Computed values

[r²SCAN+SOC] WSb2S (C2/m), (010) surface, 6.4 Å film: electronic DOS in a window of about ±0.2 eV centered on the Fermi energy = 0.365 states/eV per atom
[HISS] KNaTeBr6 (P312), neutral Br interstitial, 27-atom cell (remark: doubtful): calculated max. energy gap near E_F = 2.428 eV
[HISS] PtAg₃, (010) slab, roughly 8 Å in thickness, a {110} face of the cubic parent, outermost silver substituted with copper: electronic DOS in a window of about ±0.2 eV centered on the Fermi energy = 0.283 states/eV per atom
[PBEsol] Fr₂Tl₃I₅ (C2/m, no. 12) (remark: doubtful): hole effective mass m_h* harmonically averaged over directions = 0.771 m_e
[PBEsol] La₂Au₄ZnGa₃ (C222, no. 21), yttrium substitutional on lanthanum (Y_{La}), 1 out of 6: ΔE_sub = 0.34 eV
[HSE06] K2In2I5Br (P1): calculated band-gap energy = 1.47 eV
[r²SCAN+rVV10] W3MoSi8 (P4/mmm), Fe substituting for Mo, 1 in 4: electronic DOS in a window of about ±0.4 eV centered on the Fermi energy = 0.107 states/eV per atom, degree of spin polarisation around E_F = 16.47 %, total spin moment m_s of the cell = 1.812 μB, largest local spin magnetic moment μ_spin = 1.843 μB
[PET-OMat-S (machine-learned potential)] TiPd₂ (I4/mmm, no. 139), gold substitutional on palladium (Au_{Pd}), 1 out of 18: ΔE_sub = 0.05 eV
[r²SCAN+D3(BJ)] MgV₂Cl₆ (C2/m, no. 12), isolated sheet, thickness of 2 layers (remark: not the ground state; doubtful): hole effective mass m_h* harmonically averaged over directions = 4.420 m_e
[HISS] SrHN (Cmcm), (100) surface, 12.9 Å film: calculated band-gap energy = 2.13 eV
[PBEsol] TaB (P21/m): volume per atom = 11.1 A^3/atom [experiment: TaB (Cmcm): volume 11.21 Å³/atom (diffraction)]
[PBEsol+D3] NaAuC₂ (P4/mmm, no. 123), (1 1 0)-oriented surface, 7.9 Å thick film: IP = 5.52 eV
[PBEsol] W2Ir3Zn (P4/mmm), Li substituting for Zn, 1 in 4: ΔE_sub = 0.33 eV
[HSE06] HfNb₁₁ (Cmmm, no. 65), (0 1 0)-oriented surface, 20.9 Å thick film (remark: doubtful: it includes the strain energy of another functional's geometry): surface energy per unit area = 2.29 J/m2
[PET-OMAD-S (machine-learned potential)] BaPt₂Zn₂ (I4/mmm, no. 139), neutral barium vacancy (V_{Ba}), 25-atom supercell, referenced to the pure elements: energy of formation = 3.61 eV
[vdW-DF2] Rb₂Co₂NiS₄ (Fmmm, no. 69), (1 1 0)-oriented surface, 7.3 Å thick film: work function = 4.11 eV
[r2SCAN] Cs₃TeO₄F (P-43m, no. 215), arsenic substitutional on oxygen (As_{O}), 1 out of 16: total spin moment m_s of the cell = 1 μB, largest local spin magnetic moment μ_spin = 0.313 μB
[PBEsol] rhombohedral BaCeO3 (R-3c): heat of formation = -3.26 eV per atom [experiment: BaCeO3 (Pnma): formation enthalpy -1686.5 kJ/mol (298.15 K, calorimetry)]
[HISS+SOC] Ba₂Bi₂S₅ (C2/m, no. 12), (1 0 0)-oriented surface, 11.8 Å thick film: IP = 4.10 eV
[BLYP+D3(BJ)] Ag₂SeO₄ (Fddd, no. 70), (0 0 1)-oriented surface, 9.4 Å thick film: conduction band minimum below the vacuum level = 5.11 eV
[SOGGA11] Pd₁₄SnSb (P4/mmm, no. 123): electronic DOS in a window of about ±0.4 eV centered on the Fermi energy = 1.085 states/eV per atom
[rev-vdW-DF2] Ga3Al2Sb5 (C2), (100) surface, 4.8 Å film: conduction band minimum below the vacuum level = 4.51 eV
[HSE06] wurtzite BN, arsenic substitutional on boron (As_{B}), 1 out of 36 (remark: doubtful: this method may have relaxed the cell to another structure than the given one): calculated max. energy gap near E_F = 3.932 eV, calculated electronic gap between occupied and empty levels = 3.932 eV [experiment: undoped BN (phase not stated): band gap 5.8 eV (298 K)]
[PBEsol] Y5N (R-3m), O substituting for N, 1 in 4: electronic DOS in a window of about ±0.4 eV centered on the Fermi energy = 1.065 states/eV per atom
[TPSS] Au₂InSn₃ (P-6m2, no. 187), neutral gold vacancy (V_{Au}) (next to 2 Au and 6 Sn), 36-atom supercell, referenced to the pure elements (remark: doubtful: it includes the strain energy of another functional's geometry): energy of formation = 0.49 eV
[PET-OMat-S (machine-learned potential)] Zn3Sb2 (P-1), (100) surface, 4.2 Å film: surface energy per unit area = 0.24 J/m2
[EV93] HgVO3 (P-1), sheet, 2 layers: hole effective mass m_h* harmonically averaged over directions = 1.170 m_e
[PET-OMAD-S (machine-learned potential)] ordered Cd₀.₂₅Zn₀.₇₅Se₀.₇₅Te₀.₂₅ (R3m, no. 160): Hill-averaged shear modulus G_H = 23.23 GPa, aggregate Young's modulus Y (VRH) = 61.17 GPa, elastic stiffness constant C11 = 93.61 GPa, elastic stiffness constant C12 = 40.96 GPa, elastic stiffness constant C13 = 33.42 GPa, elastic stiffness constant C33 = 98.04 GPa
[PBEsol] Pd3Au7 (C2/m): electronic DOS in a window of about ±0.4 eV centered on the Fermi energy = 0.405 states/eV per atom, Hill-averaged shear modulus G_H = 40.71 GPa, aggregate Young's modulus Y (VRH) = 113.8 GPa, Hill-averaged Poisson ratio = 0.397
[PBEsol] Rh₂NiSn (Fm-3m, no. 225): unit cell dimension a = 6.107 Å, volumetric mass density = 11.17 g cm⁻³, average distance from each atom to its closest neighbor = 2.645 Å, shortest interatomic distance d_min = 2.645 Å [experiment: a = 6.136 Å (L2_1 Heusler, 293 K)]
[r2SCAN] ZrRhZnIn (F-43m, no. 216), neutral antisite zinc on the indium sublattice (Zn_{In}), 32-atom supercell, referenced to the pure elements: energy of formation = 0.39 eV
[PBEsol] Au₃Sn₂Sb (C2/c, no. 15), (1 0 0)-oriented surface, 10.2 Å thick film: electronic DOS in a window of about ±0.2 eV centered on the Fermi energy = 0.276 states/eV per atom